Computed values

C substituting for N (next to 2 In, 2 Sc and 2 Y) in YSc2InN4 [Pmmm] (1 in 16) was studied in GGA-PBE (remark: doubtful: the moment doesn't fit the electron count, so bands are partly filled on this k-mesh), where its calculated widest gap near the Fermi level equals 0.204 eV and its calculated gap between filled and empty levels equals 0.000 eV.
PdPt3Ge2Si2 [Pm, no. 6] was studied in GGA-PBEsol, where its volume equals 15 Å³ per atom.
Within GGA-PBEsol, Ga2AlBSb4 [R3m, no. 160] is found to have a lattice constant a of 4.176 Å and a lattice constant c of 41.36 Å.
Within GGA-PBE, Mn2SiGe(1 0 0) [P21, no. 4] (13.9 Å film) is found to have a mean distance to the nearest neighbour of 2.358 Å, a distance between the film's outermost nuclei of 12.65 Å and a shortest distance between two atoms of 2.302 Å.
YScNb2O8 [P2, no. 3] was studied in GGA-PBEsol, where its mean electron effective mass equals 2.08 electron masses.
A neutral Zn-on-In antisite defect in ScZnInO4 [R3m, no. 160] (28-atom cell) was studied in DFT-LDA (remark: doubtful: the moment doesn't fit the electron count, so bands are partly filled on this k-mesh), where its calculated widest gap near the Fermi level equals 2.051 eV and its calculated gap between filled and empty levels equals 0.000 eV.
A substitutional Cs impurity in Ba [Im-3m, no. 229] (1 in 32) was studied in r2SCAN meta-GGA, where its density of states within about 0.4 eV of the Fermi level equals 1.339 states/eV per atom.
TaNb2CN2 [Immm, no. 71] was studied in DFT-LDA, where its volume equals 11 Å³ per atom.
MnFeNi6 [Fm-3m, no. 225] was studied in GGA-PBEsol, where its formation energy equals -0.1 eV per atom.
Within GGA-PBEsol, NiAs-type CrSb is found to have a lattice constant a of 3.945 Å, a lattice constant c of 5.735 Å, a density of 7.465 g/cm³, a mean distance to the nearest neighbour of 2.691 Å and a shortest distance between two atoms of 2.691 Å. In experiments on it, a = 4.12, c = 5.48 Å (NiAs type (B8)) and the density is 7.11 g/cm³.
Within GGA-PBEsol, Ru2P(1 1 1) [Fm-3m, no. 225] (15.8 Å film) is found to have a work function of 4.7 eV.
Within PBE+D3(BJ), HfVS4 [P2/m, no. 10] is found to have a density of states within about 0.2 eV of the Fermi level of 0.455 states/eV per atom, a spin polarisation near the Fermi level of 85.33 % and a largest spin moment on one atom of 1.034 μB.
Within GGA-PBEsol, N substituting for O (next to 1 Cd, 2 Mg and 1 Zn) in MgCdZn2O4 [Pm] (1 in 16) is found to have a net spin moment of the cell of 1 μB.
wurtzite InSb(11-20) [P63mc, no. 186] (7.0 Å film) was studied in GGA-PBE, where its calculated band gap equals 0.7 eV. In experiments on bulk InSb (zinc blende, F-43m), the band gap is 0.24 eV.
Within DFT-LDA, NbSiC2(11-20) [R3m, no. 160] (4.8 Å film) is found to have a density of states within about 0.2 eV of the Fermi level of 0.278 states/eV per atom.
Co(1 1 1) [Fd-3m, no. 227] (13.2 Å film) was studied in r²SCAN+rVV10, where its net magnetic moment equals 1.9 μB per atom.